Benchmark for C15H13Cl4N3Zn (Imm2)

Volume. Calculations give 12.07 Å³/atom with r2SCAN+rVV10. In the lab it is 12.54 Å³/atom (293 K, diffraction).